DFT results

| compound | symmetry | case | measured | functional | remark | result |
|---|---|---|---|---|---|---|
| Ga1 In3 P3 Sb1 | Pmm2 | - | - | PET-OMAD-S (machine-learned potential) | - | E_f -0.17 eV atom⁻¹ |
| Ag2 Au1 Sc1 | I4/mmm | - | - | PBEsol | - | elastic stiffness coefficient c13 101.6 GPa; elastic stiffness coefficient c33 158.4 GPa; elastic stiffness coefficient c44 66.38 GPa; unscreened plasma energy averaged over polarisation directions 4.486 eV; Drude ħω_p (ab-plane component) 5.050 eV; Drude plasma energy ħω_p along the c axis 3.060 eV |
| AgAlTe2 | P-4m2 | - | - | WC+SOC | - | harmonic average of the effective mass of holes over crystal directions 0.110 m0 |
| Ag3 In1 Sr2 | Cm | - | - | PBEsol | - | longitudinal wave velocity of the polycrystalline aggregate 3.230 km s⁻¹; S-wave velocity of the polycrystalline material 1.569 km s⁻¹; elastic-constant Debye temperature TD 178.3 K |
| Mg1 S2 Se1 Te1 Zn3 | Amm2 | - | - | SevenNet-l3i5 (machine-learned potential) | - | E_f -0.77 eV atom⁻¹ |
| Ga1 In2 Se3 | C2/m | - | - | r2SCAN+D3(BJ) | - | electron effective mass m* 0.20 m0 |
| Pd3Mg | I4/mmm | - | - | r2SCAN | - | density of states N(E) averaged over approximately EF ± 0.2 eV 0.600 states/eV per atom; mean Fermi velocity ⟨vF⟩ 3.053 10⁵ m/s |
| indium monosulfide | Pnnm | +1% (100) biaxial strain, out-of-plane dimension fixed | unstrained InS (Pnnm): highest zone-centre phonon 317.6 cm⁻¹ (single crystal, 300 K, Raman scattering) | PBEsol | without LO-TO splitting | ω_max(Γ) 313 cm-1 |